| crystal | symmetry | case | functional | result | experimental value |
|---|---|---|---|---|---|
| Ge3Sn3Si2 | Cm, #8 | - | DFT (PBE) | a-axis lattice constant 10.55 Å; cell length b 4.258 Å; c lattice constant 10.30 Å; crystallographic density D_x 4.521 g/cc; average nearest-neighbor distance 2.525 Å; β (conventional cell) 90.03 ° | - |
| NbWMo2 | Fm-3m, #225 | - | DFT (PBEsol) | a-axis lattice constant 6.332 Å; crystallographic density D_x 12.26 g/cc; average nearest-neighbor distance 2.742 Å | - |
| Bi3Sb | R3m, #160 | biaxially strained by +1% in the (0001) plane | DFT (PBEsol) | a-axis lattice constant 4.524 Å; c lattice constant 22.77 Å; crystallographic density D_x 9.243 g/cc; average nearest-neighbor distance 3.053 Å; shortest Sb–X distance (X in the first shell) 3.027 Å; maximum first-shell bond length around antimony 3.383 Å | - |
| delafossite PdCoO2 | R-3m | - | DFT (PBEsol) | a-axis lattice constant 2.813 Å; c lattice constant 17.63 Å; crystallographic density D_x 8.133 g/cc; average nearest-neighbor distance 1.909 Å | a = 2.831, c = 17.746 Å (delafossite 3R, hexagonal setting, powder X-ray diffraction) |
| Nb5N6 | P6_3/mcm, #193 | - | DFT (PBE) | a-axis lattice constant 5.225 Å; c lattice constant 10.40 Å; crystallographic density D_x 7.407 g/cc; average nearest-neighbor distance 2.156 Å | a = 5.193, c = 10.38 Å (diffraction) |
| InAlN2 | P3m1 | - | DFT (PBE) | a-axis lattice constant 3.341 Å; c lattice constant 16.44 Å; crystallographic density D_x 5.321 g/cc; average nearest-neighbor distance 1.982 Å; shortest Al–X distance (X in the first shell) 1.884 Å; maximum first-shell bond length around aluminum 2.007 Å | - |
| Ni3Sn4 | C2/m | -0.5% biaxial strain in the (001) plane | DFT (PBEsol) | a-axis lattice constant 12.06 Å; cell length b 4.014 Å; c lattice constant 5.209 Å; crystallographic density D_x 8.888 g/cc; average nearest-neighbor distance 2.565 Å; shortest Ni–X distance (X in the first shell) 2.510 Å | Ni3Sn4 (C2/m): a = 12.214, b = 4.06, c = 5.219 Å (diffraction, on the paper's own axes); unstrained Ni3Sn4 (C2/m): density 8.64 g/cm³ |
| Ba3CoRhO6 | C2/c, #15 | - | PBE+U | a-axis lattice constant 9.567 Å; cell length b 10.14 Å; c lattice constant 7.043 Å; β (conventional cell) 94.40 ° | - |
| Ir11Ni | P-6m2 | -1.2% uniaxial strain along [1-100] | DFT (PBE) | a-axis lattice constant 2.714 Å; c lattice constant 26.55 Å; crystallographic density D_x 21.15 g/cc; average nearest-neighbor distance 2.684 Å; shortest Ir–X distance (X in the first shell) 2.595 Å; maximum first-shell bond length around iridium 2.748 Å | - |
| Mg5ZnO6 | C2/m, #12 | biaxially strained by -2% in the (001) plane | DFT (PBE) | a-axis lattice constant 12.87 Å; cell length b 2.957 Å; c lattice constant 6.082 Å; crystallographic density D_x 4.168 g/cc; average nearest-neighbor distance 2.086 Å; shortest Zn–X distance (X in the first shell) 2.112 Å | - |
| K3GaF6 | Fm-3m | - | DFT (PBEsol) | a-axis lattice constant 8.737 Å; crystallographic density D_x 2.998 g/cc; average nearest-neighbor distance 2.209 Å | a = 8.665 Å (diffraction) |
| Ta3WC4 | C2/c, #15 | +0.8% uniaxial strain parallel to [100] | DFT (LDA) | a-axis lattice constant 10.85 Å; cell length b 6.228 Å; c lattice constant 5.375 Å; crystallographic density D_x 15.04 g/cc; average nearest-neighbor distance 2.185 Å; shortest Ta–X distance (X in the first shell) 2.181 Å | - |
| Nb3W2Mo2 | Fmm2, #42 | - | DFT (r2SCAN) | a-axis lattice constant 3.203 Å; cell length b 4.540 Å; c lattice constant 32.10 Å; crystallographic density D_x 11.93 g/cc; average nearest-neighbor distance 2.743 Å; shortest Nb–X distance (X in the first shell) 2.778 Å | - |
| CsV3SbO9 | Pmn2_1, #31 | - | PBE+U | a-axis lattice constant 3.927 Å; cell length b 6.396 Å; c lattice constant 15.11 Å | - |
| PtO2 | - | atomically thin sheet | DFT (PBEsol) | a-axis lattice constant 3.115 Å; average nearest-neighbor distance 2.027 Å; z_max − z_min of the atomic positions 1.871 Å | - |
| NaLiTe2 | P6_3/mmc, #194 | biaxially strained by -1.5% in the (0001) plane | DFT (PBEsol) | a-axis lattice constant 4.704 Å; c lattice constant 11.15 Å; crystallographic density D_x 4.434 g/cc; average nearest-neighbor distance 2.977 Å; shortest Li–X distance (X in the first shell) 3.027 Å; maximum first-shell bond length around lithium 3.027 Å | - |